Ba2TaSnO6 (space group P4/mmm) was studied in GGA-PBEsol, where its Voigt–Reuss–Hill shear modulus equals 80.72 GPa, its VRH Young's modulus equals 201.9 GPa, its elastic modulus C11 equals 297.8 GPa, its elastic modulus C12 equals 84.08 GPa, its elastic modulus C13 equals 66.03 GPa and its elastic modulus C33 equals 207.4 GPa.
Mg2TiGeO6 (space group R3) was studied in GGA-PBE, where its direction-averaged hole mass mh (harmonic mean) equals 1.646 m₀.
LiNbS2 (space group P-6m2) (-1.5% biaxial strain in the (0001) plane) was studied in GGA-PBEsol, where its cell length a equals 3.237 angstrom, its unit cell dimension c equals 26.93 angstrom, its calculated density equals 4.455 g/cc, its average nearest-neighbor distance equals 2.457 angstrom, its shortest Nb nearest-neighbour distance equals 2.456 angstrom and its longest Nb–X distance (X = first-shell neighbor) equals 2.525 angstrom.
Within MACE-MPA-0 (machine-learned potential), PbNaO2 (space group P4/mmm) is found to have an elastic modulus C44 of 44.86 GPa.
Within rSCAN, Mn2SeTe (space group P2/m) (+3% uniaxial strain along [001], other dimensions held) is found to have a magnetization M of 0.00 μ_B/atom.
SrPbSn2O6 (space group P4/mmm) was studied in SevenNet-0 (machine-learned potential), where its Voigt–Reuss–Hill shear modulus equals 78.87 GPa, its VRH Young's modulus equals 200.2 GPa, its elastic modulus C11 equals 270.3 GPa, its elastic modulus C12 equals 82.10 GPa, its elastic modulus C13 equals 81.43 GPa and its elastic modulus C33 equals 268.4 GPa.
Within PET-OMAD-S (machine-learned potential), BN (space group F-43m) is found to have a Voigt–Reuss–Hill shear modulus of 337.1 GPa, a VRH Young's modulus of 772.6 GPa, an elastic modulus C11 of 707.3 GPa, an elastic modulus C12 of 191.8 GPa and an elastic modulus C44 of 403.4 GPa. In experiments on it, the shear modulus is 405 GPa (cubic (c-BN)), the Young's modulus is 850 GPa (cubic, polycrystal, bulk, 100 nm indent depth, nanoindentation), the C11 is 820 GPa, the C12 is 190 GPa (cubic (c-BN)) and the C44 is 480 GPa.
W4GaAlC2 (space group P-6m2) was studied in GGA-PBEsol, where its mean atomic volume equals 13.1 Å³ per atom.